First-principles data

MnCu3Sb2 (P4mm); r2SCAN; electronic density of states near the Fermi level (within about 0.2 eV) 0.296 states/eV per atom; spin polarisation of the electronic states near the Fermi level 0.15 %; maximum spin magnetic moment on a single atom 4.029 μ_B
CsCl-type ZnLa (Pm-3m); WC; electronic density of states near the Fermi level (within about 0.2 eV) 1.066 states/eV per atom; average band velocity magnitude at E_F 4.068 10⁵ m/s
orthorhombic NiGe (Pnma), +4.5% shear strain between [100] and [010]; PBEsol; electronic density of states near the Fermi level (within about 0.2 eV) 0.334 states/eV per atom
SnMo3Te8, atomically thin sheet, -1.2% equibiaxial in-plane strain; PBE+D3(BJ); electronic density of states near the Fermi level (within about 0.2 eV) 0.429 states/eV per atom; strain energy per atom 3.177 meV/atom; mean in-plane stress (σ_xx + σ_yy)/2 (negative in compression) -2.259 N/m
CuNd2O4 (I4/mmm), under uniaxial strain of +4.5% in the [100] direction, other dimensions fixed; PBEsol; electronic density of states near the Fermi level (within about 0.2 eV) 1.640 states/eV per atom; spin polarisation of the electronic states near the Fermi level 95.11 %; maximum spin magnetic moment on a single atom 2.731 μ_B; strain energy per atom 20.08 meV/atom; uniaxial tensile stress (negative in compression) 10.97 GPa [experiment: CuNd2O4 (I4/mmm): ordered moment = 1.3 μB (for Nd, roughly, at 0.4 K, by neutron scattering, on a single crystal)]
L10 FePd; r2SCAN; electronic density of states near the Fermi level (within about 0.2 eV) 0.573 states/eV per atom; average band velocity magnitude at E_F 5.667 10⁵ m/s; spin polarisation of the electronic states near the Fermi level -54.98 %; maximum spin magnetic moment on a single atom 3.144 μ_B [experiment: ordered moment = 3.01 μB (for Fe, extrapolated from room temperature to 0 K, by neutron diffraction)]
Ba2NbSnO6 (P4/mmm); PBE (remark: doubtful: the k-mesh, or the interpolation on it, may be too coarse); electronic density of states near the Fermi level (within about 0.2 eV) 0.249 states/eV per atom
Pd3Co3FeMn (P4mm), biaxially strained by -0.8% in the (001) plane; PBE; electronic density of states near the Fermi level (within about 0.2 eV) 0.957 states/eV per atom; spin polarisation of the electronic states near the Fermi level -62.87 %; maximum spin magnetic moment on a single atom 3.686 μ_B; strain energy per atom 0.675 meV/atom; mean in-plane stress (negative in compression) -0.825 GPa
Zr2CN (R-3m), -0.75% uniaxial strain along [11-20]; LDA; electronic density of states near the Fermi level (within about 0.2 eV) 0.250 states/eV per atom; average band velocity magnitude at E_F 8.268 10⁵ m/s
NiPtZr2Si4 (Pm), biaxially strained by +2% in the (001) plane; r2SCAN; electronic density of states near the Fermi level (within about 0.2 eV) 0.302 states/eV per atom
TaHfCSi (R3m); LDA; electronic density of states near the Fermi level (within about 0.2 eV) 0.617 states/eV per atom; average band velocity magnitude at E_F 4.175 10⁵ m/s
PbIn2P2 (Cmcm), ε_[100] = -0.8%, uniaxial; PBEsol (remark: doubtful: the k-mesh, or the interpolation on it, may be too coarse); electronic density of states near the Fermi level (within about 0.2 eV) 0.289 states/eV per atom
MoHfN2 (P-6m2); TPSS; electronic density of states near the Fermi level (within about 0.2 eV) 0.619 states/eV per atom
Ni3PtGe2Si2 (Pm), ε_[001] = -1.5%, uniaxial; PBE; electronic density of states near the Fermi level (within about 0.2 eV) 0.321 states/eV per atom; strain energy per atom 1.286 meV/atom; uniaxial tensile stress (negative in compression) -2.002 GPa
Co3Mn (Pm-3m); PBEsol; electronic density of states near the Fermi level (within about 0.2 eV) 1.390 states/eV per atom; average band velocity magnitude at E_F 2.708 10⁵ m/s; spin polarisation of the electronic states near the Fermi level 32.59 %; maximum spin magnetic moment on a single atom 2.131 μ_B [experiment: Co0.75Mn0.25 (alloy, Fm-3m): ordered moment = 0.6 μB (for Co, average moment)]
NiCoFe (P3m1); PBE; electronic density of states near the Fermi level (within about 0.2 eV) 1.229 states/eV per atom; average band velocity magnitude at E_F 2.458 10⁵ m/s; spin polarisation of the electronic states near the Fermi level -63.75 %; maximum spin magnetic moment on a single atom 2.412 μ_B
Re2NbZr (C2/m); PBE; electronic density of states near the Fermi level (within about 0.2 eV) 0.565 states/eV per atom; average band velocity magnitude at E_F 6.023 10⁵ m/s
SnTe2, sheet; PBE; electronic density of states near the Fermi level (within about 0.2 eV) 0.494 states/eV per atom
PbSc2ZnO6 (P-6m2); LDA (remark: doubtful); electronic density of states near the Fermi level (within about 0.2 eV) 0.115 states/eV per atom
AlCo2Ce2As (P4mm); RPBE; electronic density of states near the Fermi level (within about 0.2 eV) 1.773 states/eV per atom; spin polarisation of the electronic states near the Fermi level 74.91 %; maximum spin magnetic moment on a single atom 0.654 μ_B
delafossite PdCoO2 (R-3m); PBE (remark: doubtful); electronic density of states near the Fermi level (within about 0.2 eV) 0.203 states/eV per atom
C15 Al2Sc, ε_[111] = +0.75%, uniaxial; PBEsol; electronic density of states near the Fermi level (within about 0.2 eV) 0.607 states/eV per atom; strain energy per atom 0.498 meV/atom; uniaxial tensile stress (negative in compression) 1.183 GPa
hcp Mg (P63/mmc), biaxially strained by -2.4% in the (11-20) plane; PBEsol; electronic density of states near the Fermi level (within about 0.2 eV) 0.382 states/eV per atom; mean in-plane stress (negative in compression) -1.933 GPa
SnTi2CGe2 (P3m1); PBE+SOC; electronic density of states near the Fermi level (within about 0.2 eV) 0.570 states/eV per atom